trigonal PbHfN2O8 (space group No. 147) by MACE-MPA-0 (machine-learned potential) (remark: without LO-TO splitting) => highest zone-center phonon frequency 961 cm⁻¹
triclinic SnPbCd2Br4I4 (space group No. 2), +2.25% isotropic strain within the (100) plane by r²SCAN+rVV10 => computed smallest direct gap 2.663 eV
Mn2GeSn (space group P4/mmm), on the lattice of Mn2GeAl by GGA-PBEsol => density of states within about 0.2 eV of the Fermi level 0.882 states/eV per atom, mean Fermi velocity 2.906 10⁵ m/s, spin polarisation near the Fermi level -52.01 %, largest spin moment on one atom 0.745 μB, magnetocrystalline anisotropy (positive for an easy axis) 0.004 meV/atom, magnetocrystalline anisotropy per volume (positive for an easy axis) 0.052 MJ/m³
SrCaNb2O6 (space group Pmn21), +2.25% uniaxial strain along [010] by WC => density of states within about 0.4 eV of the Fermi level 0.301 states/eV per atom
tetragonal AlCrRh4Ga2 (space group No. 123), pressurized to 3 GPa by GGA-PBEsol => change in volume -1.338 %
monoclinic Mg3CdBeSeTe4 (space group No. 8) by r²SCAN => lowest optical phonon at the zone centre (negative if imaginary) -41.85 cm⁻¹, mean electronic relative permittivity 5.681, long-wavelength refractive index (mean over directions) 2.383
MgHgSn2As4 (space group I-4) by HSE => computed smallest direct gap 0.434 eV
tetragonal TaMn4Al3 (space group No. 123) by PET-OMat-S (machine-learned potential) (remark: doubtful: the cell is unstable against strain in DFT) => shear modulus (Hill average) 71.62 GPa, Young's modulus (Hill average) 185.7 GPa, elastic constant C11 196.1 GPa, elastic constant C12 139.2 GPa, elastic constant C13 112.8 GPa, elastic constant C33 248.4 GPa
triclinic ZnCuMo2O8 (space group No. 2) by r²SCAN => volume 11.5 Å³ per atom
orthorhombic Ba5Mg (space group No. 65) by HSE => volume 57.5 Å³ per atom
cubic TiPt4Cu (space group No. 216) by GGA-PBEsol (remark: without LO-TO splitting) => highest zone-center phonon frequency 310 cm⁻¹
trigonal CrRuGa (space group No. 156) by MACE-MPA-0 (machine-learned potential) => volume 13.6 Å³ per atom
monoclinic Mn3FePb2F12 (space group No. 5) by r²SCAN => largest spin moment on one atom 4.423 μB
triclinic C22H10Cl4N2 (space group No. 2), pressurized to 4 GPa by rVV10 => volume 10.2 Å³ per atom [experiment: C22H10Cl4N2 (P-1) at ambient pressure: volume = 12.57 Å³/atom (174 K, diffraction)]
CsTiSe2 (space group C2/c), -3% biaxial strain in the (100) plane, other dimensions held by LAK => computed band gap 1.04 eV
isoferroplatinum (FePt3), pressurized to 10 GPa by rSCAN (remark: not the ground state) => density of states within about 0.2 eV of the Fermi level 0.748 states/eV per atom, mean Fermi velocity 4.277 10⁵ m/s, spin polarisation near the Fermi level -29.49 %, largest spin moment on one atom 3.449 μB [experiment: FePt3 (Cu3Au type, Pm-3m) at ambient pressure: ordered moment = 3.3 μB (for Fe, atomically ordered, neutron diffraction)]